DFT results

Calculations on Nd$_{3}$Ni$_{13}$B$_{2}$ (P6/mmm, No. 191) with rVV10 yield a longitudinal speed of sound of 5.35 km/s, a transverse speed of sound of 2.85 km/s and a Debye temperature of 397 K. Measurements on it find a Debye temperature of 285.9 K (calorimetric).
With revPBE+D3, we obtain for kagome CsTi$_{3}$Bi$_{5}$ an isotropic shear modulus of 20.9 GPa, an isotropic Young's modulus of 52.6 GPa, an isotropic Poisson's ratio of 0.258, an elastic constant C11 of 97.5 GPa, an elastic constant C12 of 41.3 GPa and an elastic constant C13 of 16.8 GPa.
Calculations on B2 RuGa (Pm-3m) with optB88-vdW yield a formation energy of -0.22 eV per atom. As measured, RuGa (Pm-3m) has a formation enthalpy of -70.8 kJ/mol, or -0.3669 eV/atom (powder, high-temperature direct synthesis calorimetry).
Calculations on K2CrO4 (Pnma) with PBE0 yield a formation energy of -1.86 eV per atom. In experiments on K2CrO4 (Pnma), the formation enthalpy is -1382.8 kJ/mol (298 K).
Calculations on rock salt lithium bromide (Fm$\bar{3}$m, No. 225) with r²SCANh yield a highest phonon at Γ with LO-TO splitting of 336 cm⁻¹ and a LO phonon at Γ of 336 cm⁻¹. Experimentally, LiBr (Fm-3m) has a zone-centre LO phonon of 325 cm⁻¹ (NaCl type, infrared reflectivity oscillator fit).
Calculations on alpha-quartz-type gallium(III) arsenate with optB86b-vdW yield a formation energy of -1.57 eV per atom. In experiments on GaAsO4 (P3121), the formation enthalpy is -240.6 kcal/mol (298 K).
With RPBE, we obtain for BaGa$_{4}$Se$_{7}$ (BGSe) (Pc, No. 7) a volume of 29.7 Å³ per atom. Measurements on it find a volume of 26.01 Å³/atom (93 K, diffraction).
With PBE0, we obtain for rock-salt NaBr (Fm-3m) an isotropic shear modulus of 12.2 GPa, an isotropic Young's modulus of 30.5 GPa, an isotropic Poisson's ratio of 0.252, an elastic constant C11 of 41.4 GPa, an elastic constant C12 of 10.0 GPa and an elastic constant C13 of 10.0 GPa. Experimentally, it has a shear modulus of 11.6 GPa, a Young's modulus of 29.26 GPa (NaCl structure, polycrystal, 298 K, Voigt-Reuss-Hill average of single-crystal constants, from single-crystal elastic constants), a Poisson's ratio of 0.267 (rock salt, 300 K, Hill average of single-crystal constants, ultrasonic pulse), a C11 of 38.7 GPa (rock-salt, single crystal, 293 K) and a C12 of 9.7 GPa (rock-salt, single crystal, 293 K).
With vdW-DF2, we obtain for BaFe$_{2}$Se$_{3}$ (Pnma, No. 62) a volume of 27.7 Å³ per atom. As measured, it has a volume of 24.50 Å³/atom (5 K, diffraction).
With HSE, we obtain for Tl$_{3}$AsSe$_{3}$ (thallium arsenic selenide) (R3m, No. 160) (geometry optimized at the r²SCAN+rVV10 level) a calculated band gap of 1.02 eV. When Tl3AsSe3 (R3m) is measured, the band gap is 1.3 eV.
With LAK, we obtain for Pd2HfIn (Fm-3m) a lattice constant a of 6.657 Å. In the lab, Pd2HfIn (Fm-3m) shows a = 6.534 Å (polycrystal, powder X-ray diffraction).
With revPBE, we obtain for ThCr2Si2-type LaPd$_{2}$As$_{2}$ a volume of 20.3 Å³ per atom.
With r²SCANh, we obtain for rock-salt RbCl (Fm-3m) (remark: of the electrons alone, at long wavelengths) a refractive index of 1.49 and a birefringence of 0.000. In the lab, it shows a refractive index of 1.493 (β, at 589 nm).
With r²SCAN0, we obtain for demicheleite-(Cl) (bismuth thiochloride) (Pnma, No. 62) a volume of 27.1 Å³ per atom. Experimentally, it has a volume of 25.79 Å³/atom (diffraction).
With AM05, we obtain for BaV$_{2}$O$_{5}$(SeO$_{3}$) (Pnma, No. 62) a lattice constant a of 14.167 Å, a lattice constant b of 5.363 Å and a lattice constant c of 9.096 Å. As measured, BaV2O5(SeO3) (Pnma) has a = 13.929, b = 5.379, c = 8.985 Å (296 K, diffraction, on the paper's own axes).
Calculations on SrAl2O4 (P21) (on the r2SCAN structure) with HISS yield a calculated least direct gap of 6.98 eV. As measured, it has an optical gap of 6.5 eV (onset of fundamental absorption in VUV spectra).
Calculations on AgAsSe$_{2}$ (R$\bar{3}$m, No. 166) (r2SCAN-optimized structure) with r²SCAN0 yield a calculated band gap of 1.04 eV. When AgAsSe2 (rocksalt (B1), Fm-3m) is measured, the band gap is 0.9 eV.
With vdW-DF-cx, we obtain for LaIn$_{3}$ (Pm$\bar{3}$m, No. 221) a formation energy of -0.52 eV per atom. In the lab, it shows a formation enthalpy of -49.94 kcal/mol (AuCu3 type, 298 K, DTA).
Calculations on orthorhombic YFO (Pnma, No. 62) (geometry optimized at the r²SCAN+U level) with B3LYP yield a calculated least direct gap of 3.55 eV. Experimentally, it has a band gap of 2.6 eV (n-type).
With HSEsol, we obtain for chalcopyrite copper iron disulfide (remark: in its own antiferromagnetic order) a net magnetic moment of 0.00 μB per atom.
Calculations on high-temperature Ru$_{2}$Ge$_{3}$ with MS2 yield a formation energy of -0.41 eV per atom.
With RPBE, we obtain for Mn7SiO12 (I41/acd) a formation energy of -1.70 eV per atom. As measured, it has a formation enthalpy of -4260 kJ/mol (braunite, 298.15 K).
With r²SCAN0, we obtain for Cs2W3O9(TeO3) (P63) an elastic constant C33 of 51.7 GPa, an elastic constant C44 of 20.2 GPa and an elastic constant C66 of 47.1 GPa.
Calculations on KFeO$_{2}$ (potassium monoferrite) (Pbca, No. 61) with HSEsol yield a lattice constant a of 5.550 Å, a lattice constant b of 11.134 Å and a lattice constant c of 15.743 Å. As measured, it has a = 5.6, b = 11.26, c = 15.941 Å (320 K, neutron powder diffraction, on the paper's own axes).
With r²SCAN0, we obtain for mullite-type BiMn$_{2}$O$_{5}$ an elastic constant C33 of 310 GPa, an elastic constant C44 of 86.7 GPa and an elastic constant C66 of 76.5 GPa.
Calculations on Be$_{4}$B (tetraberyllium boride) (P4/nmm, No. 129) with PET-MAD, Reuss's bound at 300 K, on a structure that the potential relaxed and DFT didn't yield a bulk modulus of 117 GPa. Experimentally, Be4B (P4/nmm) has a bulk modulus of 123 GPa (298 K, adiabatic).
With BLYP, we obtain for LiMgVO$_{4}$ (Cmcm, No. 63) a calculated band gap of 3.34 eV. Experimentally, it has a band gap of 3.43 eV (powder, UV-Vis diffuse reflectance).
With MS2, we obtain for Ba$_{2}$HgS$_{5}$ (Pnma, No. 62) a calculated band gap of 2.21 eV.
With LC-ωPBE, we obtain for AgNbO$_{3}$ (silver metaniobate) (Pbcm, No. 57) (r2SCAN-optimized structure) a calculated least direct gap of 8.48 eV. In the lab, AgNbO3 (Pbcm) shows a band gap of 2.8 eV (polycrystal, UV-vis absorption).
Calculations on thortveitite-type dimanganese diphosphate with GGA-PBEsol yield a calculated band gap of 2.39 eV.
Calculations on KH$_{3}$Se$_{2}$O$_{6}$ (potassium trihydrogen selenite) (Pbcn, No. 60) with B3LYP yield a lattice constant a of 16.597 Å, a lattice constant b of 6.564 Å and a lattice constant c of 6.595 Å.
Calculations on hexagonal lithium iodate with r²SCAN yield an electronic permittivity of 3.44. Experimentally, it has an electronic permittivity of 3.06 (along c, measured optical dielectric tensor).